DFT-r2SCAN gives Co1 Fe5 Pd4 in Cmmm a net magnetic moment μ of 1.8 μB per atom.
PET-OMat-S+D3(BJ) (machine-learned potential) predicts that As1 Br1 Te1 in P21/m (remark: without LO-TO splitting) has an ω_max(Γ) of 225 cm-1.
LDA (VWN) gives In2ScPd3 in P4/mmm a density of states within about 0.2 eV of the Fermi energy of 0.459 states/eV per atom.
PET-MAD-S 1.6 (machine-learned potential) predicts that Cu12 Sb1 Sn3 in Fmm2 has a formation energy from the elements of 0.0 eV/atom.
DFT-r2SCAN gives Ta2Co2Al in P4/mbm (+1.5% biaxial strain in the (001) plane) (remark: doubtful) a strain energy of 5.152 meV/atom.
Experimentally, SrO (Fm-3m) has a volume of 17.19 Å³/atom (298 K, diffraction). optB88-vdW gives zinc-blende SrO in F-43m a V/N of 22 A^3/atom.
DFT-r2SCAN predicts that Co4 Cu5 Ni1 in P2/m (ε = +1.6% along [100], all other strain components zero) has a nearest-neighbor distance averaged over all atoms of 2.440 angstrom, a minimum distance from Cu to its nearest neighbors of 2.442 angstrom and a longest center-to-vertex distance in the Cu coordination polyhedron of 2.590 angstrom.
HSE06+BSE gives Ca2 O4 Zr1 in I4/mmm a BSE refractive index at 589 nm of 2.121.
DFT-HSE06 predicts that C11b Cr2Al in I4/mmm (at 2 GPa) has a density of states within about 0.2 eV of the Fermi energy of 0.455 states/eV per atom and an average Fermi velocity of 5.020 10⁵ m/s.
DFT-HSE06 predicts that AlB2-type TaB2 in P6/mmm (shear strain of +1.2% between the [0001] and [11-20] directions) has a density of states within about 0.2 eV of the Fermi energy of 0.273 states/eV per atom and an average Fermi velocity of 10.56 10⁵ m/s.
DFT-r2SCAN gives Au3 Ca1 Ni2 in P6/mmm (constrained to the BaAu3Ni2 lattice) a nearest-neighbor distance averaged over all atoms of 2.734 angstrom and an average distance from the Ca site to its 18 nearest neighbors of 3.427 angstrom.
GW (G₀W₀@r²SCAN) gives F4 Sn1 in C2/c a calculated lowest direct band-gap energy E_dir of 6.696 eV.
EAM (force field) gives Co3 Ni4 Pt1 in P4/mmm (remark: without LO-TO splitting) an ω_max(Γ) of 309 cm-1.
PET-OMat-S (machine-learned potential) gives Mn3Ir2PdNi6 in Pmm2 a lowest zone-center optical phonon frequency (negative if imaginary) of 87.64 cm-1.
DFT (LDA) predicts that Co2 Hf1 S8 Zr2 in C2/m has a V/N of 17 A^3/atom.
optB86b-vdW predicts that Ge1 Mn4 Si3 Sr2 in Amm2 has a calculated energy gap of 0.0 eV.
PET-OMAD-S (machine-learned potential) predicts that Nb1 Pd1 Si1 in Pnma (ε_biax = +1% in the (001) plane) has a strain energy of 2.811 meV/atom and a mean in-plane stress σ∥ (positive = tensile) of 2.995 GPa.
DFT (LDA) gives Ag3 Ba3 Cd2 Ge6 In1 in F222 a density of states within about 0.4 eV of the Fermi energy of 0.270 states/eV per atom.
vdW-DF2 predicts that B20 CoGe in P213 (-1.2% biaxial strain in the (001) plane) has a strain energy of 1.092 meV/atom and a mean in-plane stress σ∥ (positive = tensile) of -1.067 GPa.
revM06 gives C6H6N2O4S in Cc (shear strain of +2.25% between the [001] and [010] directions) a calculated energy gap of 5.7 eV.
DFT-PBEsol predicts that Ge4 S1 Se1 Te2 in Fmm2 has a calculated energy gap of 0.0 eV.
DFT-HSE06 gives As2 Cs1 Mg4 Sb1 in P4/mmm (remark: doubtful) a conduction-band effective mass of 0.22 m_e.
DFT-HSE06 gives Sr3Cu2Zn2As4 in P-3m1 (+1.2% biaxial strain in the (0001) plane) (remark: doubtful) a calculated energy gap of 0.5 eV.
PET-OMat-S (machine-learned potential) gives W4PtGaS8 in F-43m a lowest zone-center optical phonon frequency (negative if imaginary) of -90.48 cm-1.